Calculations on Nb2WMo in Pmm2 (+2% biaxial strain in the (001) plane) with GGA-PBEsol yield a mean density of states in a window of roughly ±0.2 eV centred on E_F of 0.637 states/eV per atom.

Calculations on antifluorite dimagnesium stannide with r²SCAN yield an isotropic Poisson ratio (VRH) of 0.191, a v_L (polycrystal) of 5.132 km s⁻¹, a transverse wave speed c_T in a polycrystalline solid of 3.173 km s⁻¹ and an elastic Debye temperature θ_D of 353.4 K. Measurements on it find a Debye temperature of 340 K (from elastic constants, from measured elastic constants).

With AM05, we obtain for monoclinic HfMn3Fe3SiGe5 in P2 (+1.6% biaxial strain in the (100) plane) a mean density of states in a window of roughly ±0.4 eV centred on E_F of 0.714 states/eV per atom, a spin polarization ratio near the Fermi energy of -22.38 % and a largest on-site spin moment of 1.817 μB.

With r2SCAN+D3(BJ)-ATM, we obtain for orthorhombic dipotassium trisulfide in Cmc21 (-1.5% biaxial strain in the (001) plane) a V/N of 26.0 Å³/atom. Measurements on unstrained K2S3 (Cmc21) find a volume of 27.08 Å³/atom (diffraction).